Calculations on Sr3Ru2O7 (space group I4/mmm) (-2.25% biaxial strain in the (100) plane, other dimensions held) with DFT-PBE yield a net spin moment of 0.32 μ_B/atom. With DFT-PBE, we obtain for ordered Ba0.5Ca0.5ZrO3 (space group Cmmm, no. 65) (remark: doubtful: it includes the strain energy of another functional's geometry) a formation enthalpy of -3.22 eV per atom. Calculations on boron thiophosphate (BPS4) (space group I222, no. 23) (biaxial ε∥ = +2.4%, (001) plane) with HSE06@PBE yield a calculated minimum vertical band gap of 3.278 eV. In experiments on unstrained BPS4 (alloy, Ibam), the band gap is 3.3 eV (UV-vis-NIR spectroscopy). Calculations on ordered Sn0.2Si0.8C (space group Imm2, no. 44) (biaxial ε∥ = -4.5%, (001) plane) with DFT-PBE yield a calculated minimum vertical band gap of 1.099 eV. Calculations on Pb3Si3N8 (space group R3, no. 146) with PET-MAD-S 1.6 (machine-learned potential) (remark: without LO-TO splitting) yield a highest-frequency Γ mode without LO–TO splitting of 941 cm⁻¹. Calculations on ZnSiN2 (space group P3m1) (+1.5% biaxial strain in the (0001) plane) with DFT-PBEsol (remark: without LO-TO splitting) yield a highest-frequency Γ mode without LO–TO splitting of 984 cm⁻¹. Calculations on Nb2TaCN2 (space group Imm2, no. 44) (biaxial ε∥ = +1%, (010) plane) with DFT-PBE yield a density of states within about 0.2 eV of the Fermi energy of 0.300 states/eV per atom, a strain energy per atom of 3.971 meV atom⁻¹ and an average in-plane stress (tensile positive) of 5.761 GPa. Calculations on ordered MgS0.25Se0.25Te0.5 (space group P-42m, no. 111) with DFT-PBEsol (remark: without LO-TO splitting) yield a highest-frequency Γ mode without LO–TO splitting of 307 cm⁻¹. With MACE-MPA-0 (machine-learned potential), we obtain for Ir2Ag3LiO6 (space group C2/m, no. 12) (-2% uniaxial strain parallel to [010]) a strain energy per atom of 1.438 meV atom⁻¹ and a uniaxial stress (tension positive) of -1.740 GPa. With WC, we obtain for Ni5Fe2Pt3 (space group P4/mmm, no. 123) (remark: doubtful: it includes the strain energy of another functional's geometry) a formation enthalpy of -0.02 eV per atom. Calculations on Ni5Pt2Fe3 (space group C2/m, no. 12) (+4.5% equibiaxial strain in (001), other strain components zero) with PET-OMat-S (machine-learned potential) yield a strain energy per atom of 27.28 meV atom⁻¹ and an average in-plane stress (tensile positive) of 9.139 GPa. With MACE-MPA-0 (machine-learned potential), we obtain for Ga2Y3N5 (space group R-3m, no. 166) an elastic stiffness coefficient c11 of 251.6 GPa, an elastic stiffness coefficient c12 of 125.3 GPa, an elastic stiffness coefficient c13 of 85.94 GPa, an elastic stiffness coefficient c33 of 332.3 GPa and an elastic stiffness coefficient c44 of 41.47 GPa. With PBE+D3(BJ), we obtain for WNb3Se7Te (space group P3m1) a V/N of 21.4 Å³/atom. Calculations on BiIn2GaO6 (space group R3) with MACE-MPA-0 (machine-learned potential) (remark: without LO-TO splitting) yield a highest-frequency Γ mode without LO–TO splitting of 574 cm⁻¹. Calculations on a two-dimensional structure of InAlSeTe2 with DFT-PBE yield a density of states within about 0.2 eV of the Fermi energy of 0.285 states/eV per atom. With DFT (r2SCAN), we obtain for palladium monosilicide (PdSi) (space group P213, no. 198) a V/N of 14.2 Å³/atom. Experiment gives PdSi (Pnma) a volume of 14.65 Å³/atom (diffraction). Calculations on ZnCd6S7 (space group I-4m2, no. 119) (biaxial ε∥ = -1%, (110) plane) with DFT-PBE yield a direction-averaged hole mass mh (harmonic mean) of 0.334 m_0. With EAM (force field), we obtain for Ni8PtFe3 (space group Pmmm, no. 47) (biaxial ε∥ = +1.5%, (100) plane) a strain energy per atom of 2.040 meV atom⁻¹ and an average in-plane stress (tensile positive) of 1.832 GPa. Calculations on Nb2TaP3 (space group Immm, no. 71) with DFT (LDA) yield a formation enthalpy of -0.64 eV per atom. With DFT-PBE, we obtain for SnHfPb2O6 (space group Pmm2, no. 25) (biaxial ε∥ = +1%, (010) plane) a V/N of 14.6 Å³/atom. Calculations on Ba3Ga3Si2NbO14 (space group P321) (+1.8% shear strain between [1-100] and [0001]) with PET-OMat-S (machine-learned potential) yield a strain energy per atom of 0.750 meV atom⁻¹ and a shear stress of 0.894 GPa. Calculations on hcp Ir (space group P63/mmc) (-3% biaxial strain in the (11-20) plane) with DFT-PBEsol yield a density of states within about 0.2 eV of the Fermi energy of 1.217 states/eV per atom. Calculations on ZnNiO2 (space group P-4m2, no. 115) with DFT-PBEsol (remark: not the ground state) yield a net spin moment of 0.00 μ_B/atom. With DFT (r2SCAN), we obtain for tetragonal hafnia a calculated E_gap of 4.81 eV. In experiments on HfO2 (amorphous), the band gap is 5.7 eV (electron energy loss spectroscopy). Calculations on ordered W0.375Mo0.625N (space group P-6m2, no. 187) (at 10 gigapascals) with DFT (r2SCAN) yield a lattice parameter along the a axis of 2.822 Å, a unit-cell parameter c of 22.82 Å, a calculated density of 12.06 g/cm^3, a mean nearest-neighbour distance of 2.143 Å, a d_min(Mo–first shell) of 2.121 Å and a distance from Mo to its farthest first-shell neighbor of 2.196 Å. Calculations on HgSnF6 (space group P4/mmm) with DFT (LDA) yield a V/N of 19.3 Å³/atom. With PET-OMAD-S (machine-learned potential), we obtain for SiGe (space group P63/mmc) an isotropic shear modulus μ (Hill approximation) of 27.41 GPa, a Hill Young's modulus EH of 73.94 GPa and a ΔE relative to Cm of 263.9 meV atom⁻¹. With DFT (r2SCAN), we obtain for CrLiCsO3 (space group Cmcm, no. 63) a net spin moment of 0.00 μ_B/atom. With DFT (r2SCAN), we obtain for Zn2HgS3 (space group P3m1, no. 156) (biaxial ε∥ = +1%, (0001) plane) a V/N of 21.9 Å³/atom. With DFT (r2SCAN), we obtain for Co2PI (space group R-3m) a density of states within about 0.2 eV of the Fermi energy of 0.633 states/eV per atom and an average Fermi velocity of 2.695 10⁵ m/s. With MACE-MPA-0+D3(BJ) (machine-learned potential), we obtain for β-mercuric sulfide (space group F-43m, no. 216) a V/N of 26.1 Å³/atom. When it is measured, the volume is 25.05 Å³/atom (diffraction). Calculations on CuCo3WTa (space group R3m, no. 160) (biaxial ε∥ = +0.5%, (0001) plane) with MACE-MPA-0 (machine-learned potential) yield a strain energy per atom of 0.759 meV atom⁻¹ and an average in-plane stress (tensile positive) of 1.871 GPa.